Calculated properties

hexagonal As2CuNiSr2 in P-6m2 / r²SCAN / cell volume per atom 21.9 Å^3/atom
tetragonal GaMnNi2 in I4/mmm / PBEsol+DMFT / computed band-gap energy 0.00 eV [expt.: GaMnNi2 (phase not stated): band gap = 0 eV (metallic, no gap)]
V7Cu in I4/mmm / MACE-MPA-0 (machine-learned potential) / cell volume per atom 13.1 Å^3/atom
trigonal PtTe2 in P-3m1, +2% biaxial strain in the (0001) plane / revTPSS / computed band-gap energy 0.00 eV [expt.: PtTe2 (layered 1T, P-3m1): band gap = 0.5 eV (monolayer, scanning tunneling spectroscopy)]
Heusler Mn2VAl in Fm-3m / vdW-DF-cx (remark: doubtful) / magnetization M 0.48 μB/atom [expt.: saturation moment per atom = 0.455 μB (L2_1)]
TiCo in Pm-3m, -1.2% uniaxial strain along [111] / PBEsol+DMFT / maximum PM-phase persistent d-shell moment 0.412 μ_B / maximum instantaneous local moment of a d shell 1.623 μ_B / quasiparticle mass enhancement 1.586
Pt5Ti2Al7 in Cmmm, on the lattice of Pt5Cu2Al7 / PBEsol / computed band-gap energy 0.00 eV
orthorhombic CCr2Mo in Cmcm, -1.5% uniaxial strain along [100] / PBEsol / cell volume per atom 10.3 Å^3/atom